DFT results

| Crystal | Symmetry | Case | Theory | Remark | Result | measured |
|---|---|---|---|---|---|---|
| fcc cobalt | - | - | DFT-PBE | - | lattice parameter a 3.513 Å; D_calc 9.027 g/cm³; ⟨dNN⟩ 2.484 Å; average nearest-neighbor distance around Co (CN = 12) 2.484 Å | a = 3.545 Å (α, fcc, above 422 C), density = 8.67 g/cm³ (cubic, single crystal, 298 K, X-ray diffraction) |
| Lu₃Pt₃InSn₂ | #38 | - | LAK | - | density of electronic states g(E) within roughly 0.4 eV on either side of the Fermi level 0.377 states/eV per atom | - |
| ordered Ge₀.₈Si₀.₂ (1 0 0) surface | #12 | film thickness: 11.5 Å, termination: H | HSE06@PBE | - | calculated bandgap energy 1.61 eV | bulk Ge0.8Si0.2 (diamond, random alloy, Fd-3m): band gap = 0.85 eV (300 K) |
| Ga2ScInO6 | R3 | - | MACE-MPA-0+D3(BJ) (machine-learned potential) | - | average volume per atom 11.1 Å³ per atom | - |
| rock-salt PbTe | Fm-3m | (001) surface, 12.9 Å film | PET-OMat-S (machine-learned potential) | - | surface formation energy 0.10 J m-2 | - |
| VNbN₂ (1 1 0) surface | #36 | film 7.9 angstroms in thickness | DFT-PBE | - | density of electronic states g(E) within roughly 0.2 eV on either side of the Fermi level 0.645 states/eV per atom | - |
| Li₃Au (1 1 0) surface | #225 | film 11.0 angstroms in thickness | DFT-PBE | - | work function Φ 3.26 eV | - |
| NaAgO | F-43m | (110) surface, 3.9 Å film | DFT-PBEsol | - | ⟨dNN⟩ 2.095 Å; vertical distance between the film's topmost and bottommost nuclei 3.199 Å; minimum interatomic distance 2.030 Å | - |
| HfZrSnSe₆ | #156 | substitutional Br impurity at the Se site (site 1 of 6), 1 in every 24 substituted | PBE+D3(BJ) | - | lattice parameter a 3.770 Å; c-axis lattice parameter 18.25 Å; mean distance between the dopant and its 3 nearest neighbours 2.883 Å; change in cell volume per atom 0.769 % | - |
| VSn₃S₈ | #164 | sheet, thickness of 2 layers | PBE+D3(BJ) | doubtful: the cells may differ in a second way, such as a distortion that only some of them made, so their differences needn't come from the stated change | density of electronic states g(E) within roughly 0.2 eV on either side of the Fermi level 0.261 states/eV per atom; spin polarization P close to the Fermi level 90.94 %; largest atomic spin magnetic moment 0.911 Bohr magnetons | - |
| niobium phosphide (NbP) | #187 | substitutional Cr impurity at the Nb site, +1.5% equibiaxial strain parallel to (0001), Cr doping level 25% | DFT-PBEsol | - | density of electronic states g(E) within roughly 0.4 eV on either side of the Fermi level 0.430 states/eV per atom | - |
| Nb₂Cr₂CN | #11 | neutral Cr vacancy (next to 1 C), 24-atom simulation cell, with respect to the elemental phases | DFT-PBEsol | - | defect formation enthalpy ΔHf 3.33 eV | - |
| Hf₂Ta₂S₄TeSe₃ | - | sheet | PET-OMat-S (machine-learned potential) | - | alloy formation energy referenced to the corresponding HfTaS₂Se₂ and HfTaS₂Te₂ sheets 1.869 meV atom⁻¹ | - |
| Tl₃SbS₄ | #217 | - | AM05 | - | harmonic mean of the directional hole effective masses 0.591 m_0 | - |
| K₂Na₂OI₂ | #139 | - | DFT-r2SCAN | - | average volume per atom 30.9 Å³ per atom | - |
| Ti₁₂Al₃InN₄ | #229 | - | DFT-PBE | - | average volume per atom 14.3 Å³ per atom | - |
| MoSeTe | #186 | - | TPSS | doubtful: it includes the strain energy of another functional's geometry | E_f -0.45 eV atom⁻¹ | - |
| TlInN2 | P3m1 | - | DFT-PBEsol | - | lattice parameter a 3.598 Å; c-axis lattice parameter 11.68 Å | - |
| LuAl₃ | #194 | - | DFT-PBEsol | - | average volume per atom 18.1 Å³ per atom | - |
| MgCd₂HgSe₄ (0 1 0) surface | #8 | film 4.3 angstroms in thickness | HSE06@PBE | - | CBM depth below vacuum 3.63 eV | - |
| MgInAlO4 | Imma | - | DFT (LDA) | - | calculated largest energy gap near the Fermi level 2.531 eV; calculated energy gap between occupied and unoccupied states 2.531 eV | - |
| KNaTe (0 0 1) surface | #62 | film 13.9 angstroms in thickness | MACE-MPA-0 (machine-learned potential) | - | surface formation energy 0.29 J m-2 | - |
| hexagonal rhenium diboride | - | substitutional P impurity at the B site, with 6.25% phosphorus | DFT-r2SCAN | - | lattice parameter a 2.942 Å; c-axis lattice parameter 7.510 Å; mean distance between the dopant and its 3 nearest neighbours 1.983 Å; change in cell volume per atom 2.978 % | - |
| Na₂TaSbO₆ | #148 | - | DFT-PBEsol | - | calculated bandgap energy 2.50 eV | - |
| ordered Hf₀.₂₅Ti₀.₇₅O₂ | #21 | substitutional N impurity at the O site (site 1 of 3), 1 in every 24 substituted | MACE-MPA-0+D3(BJ) (machine-learned potential) | - | ΔE_sub 4.07 eV | - |
| tetragonal tungsten disilicide (0 0 1) surface | - | film 3.9 angstroms in thickness | DFT-PBEsol | - | surface formation energy 2.69 J m-2 | - |
| Sn2S3Se | P1 | - | DFT-r2SCAN | - | static relative permittivity 8.8 | - |
| Sr₃GaN₃ (0001) surface | #176 | film 5.4 angstroms in thickness | PET-OMat-S (machine-learned potential) | - | surface formation energy 0.46 J m-2 | - |
| SiC₃ (112̄0) surface | #160 | film 7.1 angstroms in thickness | DFT-r2SCAN | - | work function Φ 5.09 eV | - |
| SnZnTe₂ | #160 | sheet, layer number N = 1 | DFT (LDA) | doubtful | E_vac − E_VBM 5.96 eV | - |
| ordered Si₂.₅Ge₀.₅C₂ | #8 | - | LAK | - | density of electronic states g(E) within roughly 0.4 eV on either side of the Fermi level 0.076 states/eV per atom | - |
| Ga5AlN6 | Cm | - | DFT-PBE | - | effective mass of electrons 0.18 m_0 | - |